Calculations on tetragonal Fe6PtPd5 (P4/mmm) (-2.4% uniaxial strain along [100]) with EAM (force field) yield an energy relative to the unstrained cell of 3.945 meV/atom and a uniaxial stress, positive in tension of -4.151 GPa.

Calculations on monoclinic BaNCTeCl (P21/m) with PBE yield a density of 3.809 g/cm³, a mean distance to the nearest neighbour of 2.084 Å, a lattice constant a of 6.048 Å, a lattice constant b of 4.657 Å, a lattice constant c of 10.25 Å and a β of the conventional cell of 99.80 °.

With r2SCAN, we obtain for an ultrathin sheet of VS2 an electron affinity of 5.77 eV.

With r2SCAN, we obtain for trigonal SbBP2 (P3m1) a density of states within about 0.2 eV of the Fermi level of 0.200 states/eV per atom and a mean Fermi velocity of 3.714 10⁵ m/s.

With HSE06, we obtain for orthorhombic FeTeO4 (Cmmm) (remark: not the ground state) a theoretical band gap of 0.00 eV.

As measured, CoAl (Pm-3m) has a bulk modulus of 162 GPa. Calculations on CsCl-type CoAl with PBEsol yield a bulk modulus of 195 GPa.

Calculations on hexagonal ordered Sn0.5Si0.5C (P63mc) (+1.5% shear strain between [1-100] and [0001]) with revPBE yield a hole mass (harmonic mean over directions) of 0.520 m_e.

Calculations on rhombohedral In5N2As3 (R3m) (+1.6% uniaxial strain along [0001], other dimensions held) with PBEsol yield a density of states within about 0.2 eV of the Fermi level of 0.164 states/eV per atom, an energy relative to the unstrained cell of 2.525 meV/atom and a uniaxial stress, positive in tension of 2.126 GPa.

With PET-MAD-S 1.6 (machine-learned potential), we obtain for monoclinic YNbO4 (P2/c) (+2.4% biaxial strain in the (001) plane) an energy relative to the unstrained cell of 11.20 meV/atom and a mean in-plane stress, positive in tension of 5.780 GPa.

With LDA, we obtain for Pd2NCl (P-4m2) a lowest optical phonon at the zone centre (negative if imaginary) of 113.3 cm⁻¹.

With HSE06, we obtain for trigonal YScAl2O6 (P-3m1) (-2.4% biaxial strain in the (10-10) plane) a theoretical band gap of 5.76 eV.

With vdW-DF, we obtain for orthorhombic Au2In (Amm2) a density of states within about 0.2 eV of the Fermi level of 0.307 states/eV per atom.

With LDA, we obtain for Ru2Co5Ni (P4/mmm) a theoretical band gap of 0.00 eV.

With r2SCAN, we obtain for trigonal HfTiVN3 (P-3m1) (P-3m1 order with 0% unlike pairs) a volume of 9.9 Å³ per atom.

Calculations on monoclinic Bi4AsO4I (C2/m) (+0.75% uniaxial strain along [001]) with r2SCAN yield a lattice constant a of 13.01 Å, a lattice constant b of 3.909 Å, a lattice constant c of 8.316 Å, a density of 8.944 g/cm³, a mean distance to the nearest neighbour of 2.421 Å and a shortest distance from Bi to its first shell of neighbours of 2.194 Å.

With rigid-ion Morse (force field), we obtain for rhombohedral Li8SnO6 (R-3) (-1% biaxial strain in the (10-10) plane) an energy relative to the unstrained cell of 1.045 meV/atom and a mean in-plane stress, positive in tension of -1.857 GPa.